ZnIn₂TiO₆ in Ibca by HSE06 -> calculated minimum direct energy gap 3.89 eV, calculated electronic band gap Eg with SOC included 3.83 eV, calculated density 6.17 g cm⁻³, formation energy ΔEcp relative to the most competing phases 92 meV atom⁻¹
Ra₂MgO₂F₂ in I4/mmm by HSE06 -> calculated minimum direct energy gap 4.43 eV, calculated electronic band gap Eg with SOC included 4.19 eV
CsFeSi2O6 in P1 by r2SCAN+U -> calculated minimum direct energy gap 3.28 eV
MoTeSe in R3m by HSE06 -> calculated minimum direct energy gap 1.73 eV
Na₂ThMoO₆ in Cmc2₁ by HSE06 -> calculated minimum direct energy gap 4.38 eV
zinc blende ZnS in F4̄3m by HSE06+D3 -> calculated minimum direct energy gap 3.46 eV, calculated density 4.20 g cm⁻³, formation energy ΔEcp relative to the most competing phases -541 meV atom⁻¹; vs measured: band gap 3.6 eV (sphalerite), density 4.09 g/cm³ (β, 300 K)
PbTe₂ in Pnnm by r2SCAN+rVV10 -> calculated minimum direct energy gap 0.63 eV
NaNbO₃ in R3c by HSE06 -> calculated minimum direct energy gap 4.29 eV; vs measured: NaNbO3 (Pbcm): smallest direct gap 4.45 eV (295 K, spectroscopic ellipsometry)
CaAu₂Te₂ in I4₁/amd by HSE06 -> calculated minimum direct energy gap 1.97 eV, calculated electronic band gap Eg with SOC included 1.55 eV
Cs₄ZrTiAs₄ in I4̄ by r2SCAN -> calculated minimum direct energy gap 0.90 eV
Ba₃HgNb₂O₉ in P3̄m1 by HSE06 -> calculated minimum direct energy gap 4.35 eV, calculated electronic band gap Eg with SOC included 4.08 eV
LaYCuPO₂ in P6₃mc by HSE06 -> calculated minimum direct energy gap 1.08 eV, calculated electronic band gap Eg with SOC included 1.07 eV
La₃WO₆Cl₃ in P6₃/m by HSE06 -> calculated minimum direct energy gap 4.56 eV; vs measured: optical gap 3.84 eV (powder, diffuse reflectance)
Bi2O3 in P-421c by HSE06 -> calculated minimum direct energy gap 2.68 eV; vs measured: band gap 2.58 eV (β, tetragonal)
BiAl(BO₃)₂ in R3̄ by HSE06 -> calculated minimum direct energy gap 5.83 eV
Sr5TeSe4 in R-3m by HSE06 -> calculated minimum direct energy gap 3.11 eV, calculated electronic band gap Eg with SOC included 2.22 eV
TaO(AsO₄) in P2₁/c by HSE06 -> calculated minimum direct energy gap 5.33 eV
Ba₂Bi₂O₇ in Imma by HSE06 -> calculated minimum direct energy gap 1.75 eV, calculated electronic band gap Eg with SOC included 1.51 eV
Zn11Ga6Ti6O32 in R-3m by HSE06 -> calculated minimum direct energy gap 3.85 eV, calculated density 5.44 g cm⁻³, formation energy ΔEcp relative to the most competing phases 41 meV atom⁻¹
Li₃SbSe₄ in Pmn2₁ by HSE06 -> calculated minimum direct energy gap 2.58 eV
Zn₂(N₃)N in Pna2₁ by r2SCAN -> calculated minimum direct energy gap 3.19 eV
SnSeS in P3m1 by HSE06 -> calculated minimum direct energy gap 2.18 eV, calculated electronic band gap Eg with SOC included 1.52 eV; vs measured: SnSeS (alloy, P-3m1): band gap 1.59 eV (nanostructure, diffuse reflectance)
Mg₂ZrO₄ in P4₁22 by HSE06 -> calculated minimum direct energy gap 6.31 eV, calculated electronic band gap Eg with SOC included 6.30 eV
Y4O3I4 in Pmm2 by HSE06 -> calculated minimum direct energy gap 1.71 eV, calculated electronic band gap Eg with SOC included 1.54 eV